Simulation summary

Calculations on N5Nb2Ru3 (#166) (lattice fixed to that of Ti3Nb2N5) with r2SCAN meta-GGA yield a magnetization M of 0.2 μB/atom.
With DFT (PBE), we obtain for BaO6PbZr2 (#25) (-1.5% (100) biaxial strain) a volume of 15 Å3/atom.
Calculations on CoCu2Pt3 (#156) (-3% (11-20) biaxial strain) with DFT (PBEsol) yield a density of electronic states g(E) within roughly 0.2 eV on either side of the Fermi level of 0.760 states/eV per atom, a spin polarization near the Fermi level of -38.33 %, a largest local magnetic moment (spin contribution) of 1.788 μ_B and an average in-plane stress (tensile positive) of -12.57 GPa.
With r2SCAN meta-GGA, we obtain for RuIr (R-3m) (+3.6% shear strain between [0001] and [1-100]) a density of electronic states g(E) within roughly 0.2 eV on either side of the Fermi level of 0.886 states/eV per atom, an avg. Fermi velocity v_F of 7.099 10⁵ m/s, an energy relative to the unstrained structure of 12.37 meV per atom and a shear component of the stress tensor of 7.790 GPa.
Calculations on HfO4Sn (#115) with r2SCAN+SOC yield a volume of 11 Å3/atom.
With DFT (PBEsol), we obtain for Al2AsP (#31) (-0.8% (001) biaxial strain) a wavenumber of the lowest-lying optical phonon at the Brillouin zone centre (negative if imaginary) of 70.30 cm-1, a mean electronic dielectric constant ε_∞ of 8.972 and a long-wavelength index of refraction (isotropic average) of 2.995.
With PET-MAD-S 1.6+D3(BJ) (machine-learned potential), we obtain for Bi2SbScTe6 (#160) (+2.4% (0001) biaxial strain) an energy relative to the unstrained structure of 7.262 meV per atom and an average in-plane stress (tensile positive) of 1.430 GPa.
With PBE+D3(BJ), we obtain for bismoclite (bismuthyl chloride) a Voigt–Reuss–Hill shear modulus of 30.70 GPa, an E_VRH of 78.45 GPa, an elastic tensor component C11 of 133.3 GPa, an elastic tensor component C12 of 68.63 GPa and an elastic tensor component C13 of 37.35 GPa.
Calculations on potassium metaantimonate (KSbO3) (#62) (+2.4% equibiaxial strain in (100), other strain components zero) with DFT (PBEsol) yield an average in-plane stress (tensile positive) of 7.537 GPa.
Calculations on Al6Cu2Mn3Ni (#10) (at 6 GPa) with DFT (PBE) yield a magnetization M of 0.5 μB/atom.
With DFT (PBE), we obtain for Y4HfZrSi2O14 (Cm) a computed VBM–CBM gap of 4.7 eV.
With PBEsol0, we obtain for marcasite-type RuP2 (Pnnm) a computed smallest valence-to-conduction band gap at the same k-point of 2.485 eV.
With DFT (PBEsol), we obtain for Mo7W (Im-3m) (-3% uniaxial strain along [001], other dimensions held) (remark: doubtful) a density of electronic states g(E) within roughly 0.2 eV on either side of the Fermi level of 0.555 states/eV per atom.
Calculations on Sb2Sc2Se3Te3 (#8) with PBE+D3(BJ) yield a mean distance between the scandium site and the 6 closest atoms of 2.863 angstrom.
Calculations on Cd2SSe (#115) (+3% equibiaxial strain in (110), other strain components zero) with DFT (PBE) yield an average nearest-neighbor distance of 2.669 angstrom, a min. S–1NN distance of 2.634 angstrom and a distance from sulfur to the furthest atom in its first coordination sphere of 2.637 angstrom.
Calculations on Y2O3 (R-3c) (-0.75% biaxial strain in the (0001) plane) with PET-OMAD-S (machine-learned potential) yield a volume of 14 Å3/atom. When unstrained Y2O3 (Ia-3) is measured, the volume is 14.91 Å³/atom (diffraction).
Calculations on YLuSi2O7 (C2) with DFT (PBE) yield a unit-cell edge length a of 6.867 angstrom, a length of lattice vector b of 8.998 angstrom, a lattice parameter c of 4.779 angstrom, a ρ of 4.968 g/cm^3, an average nearest-neighbor distance of 1.752 angstrom and a β (conventional cell) of 102.0 degrees.
Calculations on MoTe4W (#51) (uniaxially strained by -0.5% along [001]) with PBE0@PBE yield a computed VBM–CBM gap of 1.8 eV.
With DFT (PBEsol), we obtain for alumotantite (aluminum orthotantalate) (-0.8% (010) biaxial strain) a unit-cell edge length a of 4.436 angstrom, a length of lattice vector b of 11.37 angstrom, a lattice parameter c of 4.725 angstrom, a ρ of 7.581 g/cm^3, an average nearest-neighbor distance of 1.881 angstrom and a min. Al–1NN distance of 1.865 angstrom. When AlTaO4 (Pbcn) is measured, a = 4.473, b = 11.308, c = 4.775 Å (diffraction, on the paper's own axes). When unstrained AlTaO4 (alumotantite, Pbcn) is measured, the density is 7.47 g/cm³.
Calculations on Hf4N5Nb (#71) with DFT (PBEsol) yield a density of electronic states g(E) within roughly 0.2 eV on either side of the Fermi level of 0.345 states/eV per atom.
With MS2, we obtain for Hf3N5V2 (#166) a density of electronic states g(E) within roughly 0.2 eV on either side of the Fermi level of 0.471 states/eV per atom.
With HSE06@PBE, we obtain for Zn3SO2 (Cmc21) a computed VBM–CBM gap of 2.8 eV.
With DFT (PBE), we obtain for a sheet of WMo3SSe7 (+2% biaxial strain in its plane) (remark: doubtful) an electron affinity (EA) of 4.2 eV.
Calculations on PtS4Sn (#164) (+1.5% (0001) biaxial strain) with PBE+D3(BJ) yield a volume of 20 Å3/atom.